Simulation summary

MACE-MPA-0 (machine-learned potential) predicts that the La-Au-Ag-In compound La<sub>2</sub>Au<sub>4</sub>AgIn (R-3m) (remark: doubtful: it relaxed to a cell whose proportions differ from the given one's by over 8%) has a heat of formation of -0.66 eV atom⁻¹.

LDA gives scandium niobium oxide (ScNbO<sub>4</sub>) (Cmmm) (applied [100]–[001] shear of +1.2%) a calculated minimum direct band gap of 2.180 eV. In the lab, unstrained ScNbO4 (monoclinic wolframite-type, P2/c) shows a band gap of 4.8 eV (powder, UV-vis diffuse reflectance).